Calculated properties

LuPbPd [P-62m] by r2SCAN => ρ 12.44 g/cc, decomposition energy ΔEd (compound minus competing phases) -20 meV atom⁻¹, E_coh 4.48 eV per atom, total DOS at the Fermi energy 0.32 per eV per atom
Ho4OsZn3 [Im-3m], compare: mixture by RPBE against the same mixture => E_RPBE(compound) − E_RPBE(competing-phase mixture) 42 meV atom⁻¹
HgKTaTe4 [I222] by r2SCAN => atomic volume 39 Å3/atom
Na3O4Rb2Tl [P21/m] by r2SCAN (remark: the crystal is unstable) => ΔE for O2 release 3.92 eV per molecule
tetragonal CdCu2GeSe4 by HSE06 => calculated minimum direct energy gap 0.88 eV [experiment: band gap 1.29 eV (300 K)]
K2S [Fm-3m] by HSE06 => calculated minimum direct energy gap 3.50 eV
Cu2Li4Se3 [P-3m1] by r2SCANh => magnetic moment per atom 0.0 μ_B/atom
O3TaTl [P4mm] by r2SCAN => E_f -2.4 eV per atom